{"compound": "AsMg6Pd8Sb", "space_group": "P2/m", "method": "DFT (PBEsol)", "volume per atom [A^3/atom]": 15.8}
{"compound": "As2BrCa4I", "space_group": "R-3m", "method": "PET-MAD-S 1.6 (machine-learned potential)", "E_f [eV/atom]": -1.78}
{"compound": "Fe2IrRh3Pt3", "space_group": "Cm", "system": "+1.5% biaxial strain in the (010) plane", "method": "DFT (PBEsol)", "remark": "not the ground state", "volume per atom [A^3/atom]": 13.9}
{"compound": "MgMnF6", "space_group": "P312", "method": "PBEsol+SOC", "net magnetization [μB/atom]": 0.37}
{"compound": "LaCoIr", "space_group": "Imma", "system": "at 10 GPa", "method": "DFT (PBEsol)", "remark": "without LO-TO splitting", "highest optical phonon frequency at Γ [cm^-1]": 256}
{"compound": "trimanganese silicide (Mn3Si)", "space_group": "P63/mmc", "system": "parallel (FM) spin order", "method": "DFT-LDA", "remark": "doubtful", "volume per atom [A^3/atom]": 10.4, "measured": "Mn3Si (Fm-3m): volume = 11.67 Å³/atom (diffraction)"}
{"compound": "BaO4Ru", "space_group": "I41/amd", "method": "DFT (PBEsol)", "net magnetization [μB/atom]": 0.00}
{"compound": "Au2Ga2La3", "space_group": "C2/m", "method": "r²SCAN+SOC", "remark": "doubtful: it includes the strain energy of another functional's geometry", "E_f [eV/atom]": -0.79}
{"compound": "SC16 gallium arsenide", "space_group": "Pa-3", "system": "+2.4% biaxial (001) strain at constant perpendicular cell length", "method": "r2SCAN meta-GGA", "energy relative to the unstrained structure [meV/atom]": 11.93, "average in-plane stress (tensile positive) [GPa]": 3.600}
{"compound": "C3H20N4S10", "space_group": "Fmm2", "system": "pressurized to 1 GPa", "method": "rVV10", "frequency of the lowest Γ-point optical mode (negative values denote imaginary frequencies) [cm^-1]": 18.94}
{"compound": "La4NiO8", "space_group": "Cmmm", "system": "shear strain of +4.5% between the [010] and [001] directions", "method": "r2SCAN meta-GGA", "energy relative to the unstrained structure [meV/atom]": 1.161, "σ_shear [GPa]": 3.127}
{"compound": "Ag6Co", "space_group": "R-3", "method": "EAM (force field)", "frequency of the lowest Γ-point optical mode (negative values denote imaginary frequencies) [cm^-1]": 92.89}
{"compound": "HgCl2", "space_group": "R-3m", "system": "on the lattice of CdCl2", "method": "rev-vdW-DF2", "shear modulus (VRH average) [GPa]": 7.39, "Hill Young's modulus EH [GPa]": 20.36, "elastic tensor component C11 [GPa]": 51.10, "elastic tensor component C12 [GPa]": 29.06, "elastic tensor component C13 [GPa]": 17.88}
{"compound": "MoNi5Si6", "space_group": "P4mm", "method": "mBEEF", "volume per atom [A^3/atom]": 11.7}
{"compound": "AsEu4La4Sb3", "space_group": "Amm2", "method": "DFT (PBEsol)", "E_f [eV/atom]": -0.93}
{"compound": "MgN2Zr", "space_group": "P3m1", "method": "BLYP", "harmonic mean of the directional hole effective masses [m₀]": 0.582}
{"compound": "Ag2Ga3SnZr2", "space_group": "Fmmm", "method": "rMS-RPBEl", "N(E) within ~0.2 eV of EF [states/eV per atom]": 0.376}
{"compound": "Bi2SSe2", "space_group": "R3m", "method": "DFT-LDA", "volume per atom [A^3/atom]": 26.2}
{"compound": "U2NiZnSn2", "space_group": "P-6m2", "method": "r2SCAN meta-GGA", "N(E) within ~0.2 eV of EF [states/eV per atom]": 0.818, "near-EF spin polarization [%]": 38.33, "max. atomic spin moment ms [Bohr magnetons]": 2.839}
{"compound": "NaNbO4Rb2", "space_group": "I-42m", "method": "SevenNet-0+D3(BJ) (machine-learned potential)", "volume per atom [A^3/atom]": 20.8}
{"compound": "In2O6PbZr", "space_group": "R3", "method": "HSE06 hybrid DFT", "E_onset (α = 10 μm⁻¹) [eV]": 4.159, "R(589 nm) [%]": 14.03, "refractive index n (λ = 589 nm)": 2.198, "589 nm extinction coefficient": 0.000, "refractive index n (λ = 193 nm)": 2.470, "193 nm extinction coefficient": 1.161}
{"compound": "Nb2NiAl3", "space_group": "R-3m", "method": "DFT-LDA", "N(E) within ~0.2 eV of EF [states/eV per atom]": 0.631}
{"compound": "Cd4SSe2Te", "space_group": "I-42m", "method": "DFT (PBEsol)", "elastic tensor component C13 [GPa]": 45.66, "elastic tensor component C33 [GPa]": 63.03, "elastic tensor component C44 [GPa]": 22.67, "polycrystalline Poisson's ratio ν (Hill average)": 0.364, "longitudinal wave velocity of the polycrystalline aggregate [km s⁻¹]": 3.603, "aggregate shear-wave velocity VS [km s⁻¹]": 1.668}
{"compound": "MgTiCl6", "space_group": "R-3", "method": "HSE06 hybrid DFT", "cell parameter a [Å]": 6.209, "cell parameter along the c axis [Å]": 16.65, "density [g/cm3]": 2.554, "average nearest-neighbour interatomic distance [Å]": 2.363}
{"compound": "Co3Fe2MnNi2", "space_group": "Cmmm", "method": "HSE06 hybrid DFT", "remark": "not the ground state", "theoretical band gap Eg [eV]": 0.00}
{"compound": "Au6O7Si2", "space_group": "P2/c", "method": "r2SCAN meta-GGA", "average distance from the Au site to its first coordination shell [Å]": 2.390}
{"compound": "KO4Se", "space_group": "P-1", "system": "+0.75% [100] uniaxial strain", "method": "vdW-DF2", "theoretical band gap Eg [eV]": 3.39}
{"compound": "AgBiF6Rb2", "space_group": "Fm-3m", "method": "HSE06 hybrid DFT", "E_f [eV/atom]": -2.34}
{"compound": "Ba4RhP", "space_group": "C2/m", "method": "r2SCAN meta-GGA", "volume per atom [A^3/atom]": 48.3}
{"compound": "LaIn3", "space_group": "Pm-3m", "system": "on the lattice of CaIn3", "method": "PET-MAD-S 1.6 (machine-learned potential)", "frequency of the lowest Γ-point optical mode (negative values denote imaginary frequencies) [cm^-1]": 71.85}
{"compound": "Co2In2Pd3", "space_group": "C2/m", "system": "ε_biax = -1.5% in the (100) plane", "method": "PET-OMat-S (machine-learned potential)", "volume per atom [A^3/atom]": 15.5}
{"compound": "Pt2SSe5Ti", "space_group": "P3m1", "system": "ε_biax = +3% in the (0001) plane", "method": "r²SCAN+D3(BJ)", "relative change in the (0001) interplanar spacing [%]": -4.448}